r²SCAN+D3(BJ) run on HfSSe in P3m1 finished: volume = 24 Å³ per atom
SCAN+rVV10 run on Sr2RuBO6 in #225 (remark: not the ground state) finished: volume = 10 Å³ per atom
HSE06 run on europium silver gallium germanide EuAg2GaGe in #107 finished: volume = 22 Å³ per atom
Stillinger-Weber (force field) run on CdZn2S2Se in #119, at 3 GPa finished: volume = 22 Å³ per atom
GGA-PBEsol run on LiCa4B3N6 in #229 finished: volume = 12 Å³ per atom; vs measured: volume = 12.86 Å³/atom (diffraction)
MACE-MPA-0 (machine-learned potential) run on vanadium rhodium antimonide VRhSb in #216, at 2.5 GPa finished: volume = 18 Å³ per atom
GGA-PBEsol run on rutile-type magnesium hydride, at 4.5 GPa finished: volume = 9 Å³ per atom; vs measured: MgH2 (P42/mnm) at ambient pressure: volume = 10.27 Å³/atom (diffraction)
GGA-PBEsol run on intermetallic V2Ni in #12 finished: volume = 12 Å³ per atom
r²SCAN+SOC run on Hf2Ti2CN3 in #65 finished: volume = 11 Å³ per atom
MACE-MPA-0 (machine-learned potential) run on lithium mercury telluride Li2HgTe2 in #139 finished: volume = 31 Å³ per atom
GGA-PBEsol run on MgHgSe2 in Pmn21 finished: volume = 25 Å³ per atom
HSEsol run on TiNbGe2Si2 in #5 finished: volume = 15 Å³ per atom
WC run on ordered Ba0.5Ca0.5Se in #194 finished: volume = 30 Å³ per atom
GGA-PBEsol run on Pb3Sn2S4Se in #160 finished: volume = 25 Å³ per atom
GGA-PBEsol run on Cu2GeS2Se in Imm2, -1% biaxial strain in the (001) plane finished: volume = 19 Å³ per atom
PET-OMAD-S (machine-learned potential) run on antiperovskite Y3InC finished: volume = 23 Å³ per atom